First-principles data

According to DFT (PBE), Al4C2Sn (R3m) has a density of 3.768 g/cm³, a mean distance to the nearest neighbour of 2.163 Å, a lattice constant a of 3.267 Å, a lattice constant c of 35.84 Å and a mean distance from the Sn site to its first shell of neighbours of 2.774 Å.
According to DFT (PBEsol), α-Ga2O3 (R-3c) has a density of 6.419 g/cm³, a mean distance to the nearest neighbour of 1.930 Å, a lattice constant a of 4.999 Å, a lattice constant c of 13.44 Å and a mean distance from the Ga site to its 6 nearest neighbours of 2.003 Å. In the lab, it shows a density of 6.44 g/cm³ (corundum, calculated from unit cell) and a = 4.979, c = 13.429 Å (α (corundum type), 297 K, X-ray diffraction).
According to DFT (PBE), SnSiO₄ (P2) has a density of 3.679 g/cm³, a mean distance to the nearest neighbour of 1.724 Å, a lattice constant a of 5.854 Å, a lattice constant b of 5.144 Å, a lattice constant c of 9.483 Å and a β of the conventional cell of 91.57 °.
At the DFT (PBEsol) level, MgSiTa₂O₈ (P2) shows a density of 7.408 g/cm³, a mean distance to the nearest neighbour of 1.860 Å, a lattice constant a of 4.516 Å, a lattice constant b of 5.482 Å, a lattice constant c of 4.911 Å and a β of the conventional cell of 91.07 °.
At the DFT (PBEsol) level, CuAlNI (R3m) shows a density of 5.328 g/cm³, a mean distance to the nearest neighbour of 2.107 Å, a lattice constant a of 3.568 Å, a lattice constant c of 19.63 Å and a mean distance from the I site to its 3 nearest neighbours of 2.776 Å.
According to DFT (PBEsol), RhCoAl₂ (Fm3̄m) has a density of 7.242 g/cm³, a mean distance to the nearest neighbour of 2.524 Å, a lattice constant a of 5.828 Å and a mean distance from the Rh site to its 8 nearest neighbours of 2.524 Å.
According to DFT (PBE), simple cubic Si has a density of 2.873 g/cm³, a mean distance to the nearest neighbour of 2.532 Å, a lattice constant a of 2.532 Å and a mean distance from the Si site to its 6 nearest neighbours of 2.532 Å. When Si (phase not stated) is measured, the density is 2.33 g/cm³ (p+ diffused layer).
At the DFT (PBE) level, InAg₇O₄ (C2/m) (at 20 GPa) shows a density of 8.831 g/cm³, a mean distance to the nearest neighbour of 2.065 Å and a change in volume of -24.07 %.
According to DFT (PBEsol), W₃Tc (Pm3̄n) has a density of 17.48 g/cm³, a mean distance to the nearest neighbour of 2.563 Å, a lattice constant a of 4.979 Å and a mean distance from the Tc site to its 12 nearest neighbours of 2.783 Å.
According to DFT (PBEsol), K₄BeAs₂ (R3̄m) has a density of 2.228 g/cm³, a mean distance to the nearest neighbour of 2.800 Å, a lattice constant a of 5.623 Å, a lattice constant c of 25.74 Å and a mean distance from the Be site to its 2 nearest neighbours of 2.077 Å. In experiments on K4BeAs2 (R-3m), a = 5.681, c = 25.8 Å (diffraction).
According to DFT (PBE), YPdInO₄ (I4mm) has a density of 6.889 g/cm³, a mean distance to the nearest neighbour of 2.139 Å, a lattice constant a of 3.933 Å, a lattice constant c of 11.66 Å and a mean distance from the Y site to its 4 nearest neighbours of 2.257 Å.
At the DFT (PBEsol) level, HfWV2O8 (Cmm2) shows a density of 7.551 g/cm³, a mean distance to the nearest neighbour of 1.937 Å, a lattice constant a of 6.548 Å, a lattice constant b of 6.661 Å, a lattice constant c of 5.971 Å and a mean distance from the V site to its 6 nearest neighbours of 1.975 Å.